Computed values

rhombohedral Ba2ScBiO6 (R-3, no. 148), substitutional nitrogen impurity at the oxygen site, substituted fraction x = 1/18 / HISS / theoretical gap between filled and empty levels: 2.631 eV / net spin moment of the cell: 1 μB / largest spin moment on one atom: 0.779 μB
(110)-oriented tetragonal MoNi2Zn surface (P4/mmm, no. 123), 9.3 Å thick layer / BEEF-vdW / density of states within about 0.2 eV of the Fermi level: 0.785 states/eV per atom
Ca2Zn2SiGe (P-6m2), (11-20) surface, 4.2 Å film / HSEsol / electron affinity: 3.00 eV
(100)-oriented monoclinic Li2MnTeO6 surface (C2, no. 5), 4.7 Å thick layer / DFT-PBEsol / electron affinity: 4.93 eV
monoclinic Hf4Zr3N7 (C2/m, no. 12) / DFT-PBEsol / density of states within about 0.4 eV of the Fermi level: 0.316 states/eV per atom
trigonal ordered Mg0.25Hg0.25Zn0.5Te (P3m1, no. 156) / PET-OMat-S+D3(BJ) (machine-learned potential) / elastic constant C44: 13.15 GPa / Poisson's ratio (Hill average): 0.335 / longitudinal speed of sound in a polycrystal: 3.311 km/s / transverse speed of sound in a polycrystal: 1.651 km/s / elastic Debye temperature: 175.3 K
monoclinic MnAg2Au6Cu2 (C2/m, no. 12) / DFT-PBEsol / net magnetic moment: 0.37 μB per atom
(010)-oriented monoclinic TiSnS4 surface (P21/c, no. 14), 9.2 Å thick layer / DFT-r2SCAN / surface energy: -0.19 J/m²
(010)-oriented monoclinic Zr2NiS4 surface (Cm, no. 8), 3.6 Å thick layer / DFT-HSE06 / ionization potential: 5.86 eV
tetragonal EuGa4 (I4/mmm, no. 139) / DFT-PBEsol / lattice constant a: 4.332 Å / lattice constant c: 10.44 Å / density: 7.307 g/cm³ / mean distance to the nearest neighbour: 2.663 Å / shortest distance between two atoms: 2.435 Å [measured: a = 4.396, c = 10.661 Å (BaAl4-type tetragonal, 300 K, powder XRD)]
Pb2SnBr6 (R-3m) / DFT-HSE06 / theoretical widest gap near the Fermi level: 2.779 eV / theoretical gap between filled and empty levels: 2.779 eV
PtV2S6, W substituting for V in a sheet, 1 in 6 / DFT-r2SCAN / work function: 5.37 eV